Calculated properties

2-MnP4 by r2SCANh → calculated band gap 1.3 eV [observed: MnP4 (monoclinic 8-layer (8L), C2/c): band gap = 0.28 eV (single crystal, thermal gap, twice the resistivity activation energy, resistivity vs temperature)]
W2BiSmO9 in Pnma, #62 by PBE0 → volume 14 Å³ per atom [observed: volume = 14.09 Å³/atom (293 K, diffraction)]
Eu in Im-3m, #229 by r2SCAN0 → spin moment of Eu 7.34 μB [observed: Eu (bcc, Im-3m): ordered moment = 5.9 μB (for Eu, helicoidal structure)]
Ba2B6O13H4 in P2_1, #4 by DFT (r2SCAN) → lattice constant a 6.847 Å, lattice constant b 8.736 Å, lattice constant c 8.499 Å, cell angle β 100.64 degrees
tetragonal TlS in I4/mcm, on the r2SCAN+rVV10 structure by G₀W₀@PBE → calculated band gap 1.2 eV [observed: band gap = 0.9 eV]
rhombohedral Bi2Se3 in R-3m, #166 by optB86b-vdW, Reuss's bound, as under hydrostatic pressure → bulk modulus 32 GPa [observed: bulk modulus = 53 GPa (rhombohedral tetradymite, 300 K, high-pressure powder XRD)]
Pb3Sc5 in P6_3/mcm, #193 by r2SCANh → energy of formation -0.6 eV per atom [observed: formation enthalpy = -490.4 kJ/mol (high-temperature direct synthesis calorimetry)]
cubic Gd2O3 by HSE06+D3 → energy of formation -3.6 eV per atom [observed: formation enthalpy = -434 kcal/mol (298 K)]